{"formula": "rock-salt TaC", "sg": "Fm-3m", "xc": "LDA", "density of electronic states g(E) within roughly 0.4 eV on either side of the Fermi level [states/eV per atom]": 0.305}
{"formula": "CaPdAs2", "sg": "P21/m, no. 11", "case": "neutral missing Ca atom (VCa), calculated in a cell of 32 atoms", "xc": "AM05", "density of electronic states g(E) within roughly 0.4 eV on either side of the Fermi level [states/eV per atom]": 0.386}
{"formula": "MnGeN2", "sg": "Pna21", "xc": "r2SCAN", "a [Å]": 5.452, "b lattice parameter [Å]": 6.609, "unit-cell parameter c [Å]": 5.255, "experimental value": "a = 5.497, b = 6.664, c = 5.251 Å (293 K, powder XRD, on the paper's own axes)"}
{"formula": "Ca5PdAg4", "sg": "P4/mmm", "case": "(101) surface, 7.1 Å film", "xc": "r2SCAN", "surface energy [J/m²]": 0.74}
{"formula": "Ca2RhNi3Sb4", "sg": "C222, no. 21", "xc": "OFR2", "density of electronic states g(E) within roughly 0.4 eV on either side of the Fermi level [states/eV per atom]": 0.604}
{"formula": "Rh3Zn2Al", "sg": "Cmmm", "case": "(010) surface, 18.9 Å film", "xc": "r2SCAN", "surface energy [J/m²]": 2.15}
{"formula": "CaTi2Ir2", "sg": "I4/mmm, no. 139", "xc": "r2SCAN", "a [Å]": 4.226, "unit-cell parameter c [Å]": 10.85, "crystallographic density Dx [g cm⁻³]": 8.916, "avg. NN distance rNN [Å]": 2.685, "minimum interatomic distance [Å]": 2.541}
{"formula": "SrPtZn(10-10) surface", "sg": "P-62m, no. 189", "case": "18.8 Å thick", "xc": "r2SCAN", "density of electronic states g(E) within roughly 0.2 eV on either side of the Fermi level [states/eV per atom]": 0.272}
{"formula": "SnAt2", "sg": "P63mc, no. 186", "case": "atomically thin sheet, 1L nanosheet", "xc": "rVV10", "electron effective mass [m₀]": 0.19}
{"formula": "HfNbCoSi2", "sg": "C2/m, no. 12", "xc": "HSE06", "formation energy [eV atom⁻¹]": -0.72}
{"formula": "Cs2AgNbSe4", "sg": "Fddd, no. 70", "xc": "PBEsol", "computed widest band gap in the vicinity of the Fermi level [eV]": 1.819, "computed E_gap (HOMO-LUMO) [eV]": 1.819}
{"formula": "wolframite-type GaTaO4", "sg": "P2/c", "case": "Gd substituting for Ta, 1 in 4", "xc": "PBEsol", "substitution energy [eV]": 4.02}
{"formula": "TlAlI4", "sg": "P21/c, no. 14", "case": "neutral He at an interstitial site (He_{i}), 24-site supercell, all Δμ = 0 relative to the elemental phases", "xc": "r2SCAN", "energy of formation [eV]": 0.10}
{"formula": "titanium dichloride", "sg": "C2/m, no. 12", "case": "atomically thin sheet, thickness of 2 layers", "xc": "r2SCAN+D3(BJ)", "cleavage energy [J/m²]": 0.30}
{"formula": "Sc6Se2Te3S", "sg": "C2, no. 5", "xc": "r2SCAN", "crystallographic density Dx [g cm⁻³]": 5.125, "avg. NN distance rNN [Å]": 2.625, "a [Å]": 6.968, "b lattice parameter [Å]": 11.99, "unit-cell parameter c [Å]": 6.922, "conventional-cell β [deg]": 109.2}
{"formula": "SrMnNiGe2(100) surface", "sg": "I-4m2, no. 119", "case": "4.1 Å thick", "xc": "PBEsol", "avg. NN distance rNN [Å]": 2.520, "height difference between the highest and lowest nuclei in the film [Å]": 2.945, "minimum interatomic distance [Å]": 2.359}